Computed values

Calculations on α-MoB (+1% uniaxial strain along [001]) with PBEsol+DMFT yield a maximum PM-phase persistent d-shell moment of 0.055 μ_B, a largest instantaneous d-shell magnetic moment of 1.718 μ_B and an effective mass enhancement of 1.082.
Calculations on WSSe (P6̄m2) with r2SCAN+D3(BJ) yield a hole eff. mass (directional harmonic avg.) of 0.711 mₑ.
Calculations on PbCoGdSi₂ (Fmm2) with PBEsol yield a lattice parameter a of 6.045 angstrom, a lattice constant b of 6.046 angstrom, a c lattice constant of 10.07 angstrom, a mass density of 8.657 g/cm³ and a mean NN distance of 2.461 angstrom.
With LDA, we obtain for InZn₂Sb₂ (P3̄m1) (remark: doubtful: it includes the strain energy of another functional's geometry) a formation energy of 0.0 eV atom⁻¹.
With HSE06, we obtain for Fe₇Co (Fm3̄m) a magnetic moment of 2.9 μB per atom.
With PBEsol, we obtain for Cu₅Mo (P6̄2m) (on the lattice of MoPd5) a calculated bandgap energy of 0.0 eV.
With SevenNet-l3i5 (machine-learned potential), we obtain for RhGe (Pnma) an atomic volume of 16 A^3/atom. In the lab, it shows a volume of 15.01 Å³/atom (diffraction).
With PBEsol, we obtain for In₃ScS₆ (R32) (R32 order with 38% unlike pairs) a relative energy E_rel (reference: R3 ordering) of -0.342 meV atom⁻¹.
Calculations on SnMnNa₂O₄ (P2/m) (no spin) with r2SCAN yield an atomic volume of 11 A^3/atom.
With r2SCAN, we obtain for Cu₂KRb₃Sb₂ (Pm) (-3.6% uniaxial strain along [100]) a strain energy of 1.470 meV atom⁻¹ and a σ (uniaxial, tension positive) of -0.356 GPa.
With WC, we obtain for AgAu₆Fe₂ (C2/m) a calculated bandgap energy of 0.0 eV.
With PBEsol, we obtain for Rh₂TaMg (Fm3̄m) an electronic DOS in a window of about ±0.2 eV centered on the Fermi energy of 0.751 states/eV per atom, a ⟨v_F⟩ of 3.112 10⁵ m/s, an elastic constant C11 of 192.6 GPa, an elastic constant C12 of 212.1 GPa and an elastic constant C44 of 92.60 GPa.
Calculations on Cu₂MoB₄ (Immm) with r2SCAN yield a formation energy of 0.1 eV atom⁻¹.
Calculations on Pd₄Ta (I4/m) (on the lattice of TaNi4) with PBEsol yield an electronic DOS in a window of about ±0.2 eV centered on the Fermi energy of 0.593 states/eV per atom.
Calculations on ZnMg₃CsPAs₂ (Pmm2) (-0.5% biaxial strain in the (010) plane) with r2SCAN+rVV10 yield a hole eff. mass (directional harmonic avg.) of 0.447 mₑ and a median of the optical transition energies of 4.394 eV.
With PBEsol, we obtain for Sn₂RbKO₃ (R3̄m) a threshold energy for strong absorption (10 per micrometer) of 2.408 eV, a R at 589 nm of 18.96 %, an index of refraction at 589 nm of 2.490, an extinction coefficient at 589 nm of 0.333, an index of refraction at 193 nm of 1.581 and an extinction coefficient at 193 nm of 0.873.
Calculations on LiPt₄Sc₅ (P4/mmm) (-2.4% biaxial strain in the (001) plane) with r2SCAN (remark: doubtful) yield a strain energy of 11.97 meV atom⁻¹.
With LDA, we obtain for GaAlIn₈As₁₀ (Cm) (remark: doubtful: it includes the strain energy of another functional's geometry) a formation energy of -0.2 eV atom⁻¹.
With BEEF-vdW, we obtain for Mo₂TaHfZr₄C₈ (C2/m) (-2% biaxial strain in the (001) plane) an electronic DOS in a window of about ±0.4 eV centered on the Fermi energy of 0.333 states/eV per atom.
With r2SCAN+D3(BJ)-ATM, we obtain for C₅H₆N₂O₄ (P1̄) (at 6 GPa) an atomic volume of 8 A^3/atom. Experiment gives C5H6N2O4 (P-1) at ambient pressure a volume of 9.88 Å³/atom (293 K, diffraction).
Calculations on YNiSb (F-43m) (+1.6% biaxial strain in the (001) plane) with PBEsol yield an atomic volume of 21 A^3/atom. Experiment gives unstrained YNiSb (F-43m) a volume of 20.96 Å³/atom (diffraction).
Calculations on NbHf₄S₈Te₂ (P3m1) (+2% uniaxial strain along [11-20]) with LDA yield an electronic DOS in a window of about ±0.4 eV centered on the Fermi energy of 0.304 states/eV per atom.
Calculations on V₂Si (I4/mmm) with PET-OMat-S (machine-learned potential) yield a min. optical phonon freq. at Γ (imag. as negative) of 261.0 cm⁻¹.
With rMGGAC, we obtain for MnPt₃Fe₄ (Pmmm) a magnetic moment of 2.2 μB per atom.